DFT results

As measured, GeO2 (P42/mnm) has a band gap of 4.68 eV (rutile, 10 K, optical absorption). Within DFT-LDA, rutile germanium dioxide is found to have a computed widest gap in the density of states around EF of 1.731 eV and a computed E_LUMO − E_HOMO of 1.731 eV.
Within hybrid DFT (HSE06), Sc2Ag2SnS6 (C2/m) is found to have a computed widest gap in the density of states around EF of 1.503 eV and a computed E_LUMO − E_HOMO of 1.503 eV.
A Br atom occupying a Te lattice site (Br_Te) in Sb2Se2Te (R-3m) (1 out of 7) was studied in r2SCAN+D4, where its computed widest gap in the density of states around EF equals 0.616 eV and its computed E_LUMO − E_HOMO equals 0.000 eV.
Within TM, a neutral Ag-site vacancy (V_Ag) in SrAg6F8 (R-3) (30-atom supercell) is found to have a computed widest gap in the density of states around EF of 0.909 eV and a computed E_LUMO − E_HOMO of 0.000 eV.
Within SG4, Mg2Cd4Se5Te (P1) is found to have a computed widest gap in the density of states around EF of 0.823 eV and a computed E_LUMO − E_HOMO of 0.823 eV.
rhombohedral perovskite potassium niobate was studied in GLLB-SC, where its computed widest gap in the density of states around EF equals 4.688 eV and its computed E_LUMO − E_HOMO equals 4.688 eV.
Within hybrid DFT (HSE06), a C atom occupying a Ga lattice site (C_Ga) (site 2 of 2) in CaGa4O7 (C2/c) (1 out of 8) is found to have a computed widest gap in the density of states around EF of 2.544 eV, a computed E_LUMO − E_HOMO of 1.296 eV, a net spin magnetization integrated over the cell of 1 μB and a maximum site-projected spin moment of 0.145 μB.
Within hybrid DFT (HSE06), a Sb atom occupying a Ge lattice site (Sb_Ge) (site 1 of 4) in Sn2Si5Ge7 (I-4m2) (1 out of 14) is found to have a computed widest gap in the density of states around EF of 0.404 eV and a computed E_LUMO − E_HOMO of 0.000 eV.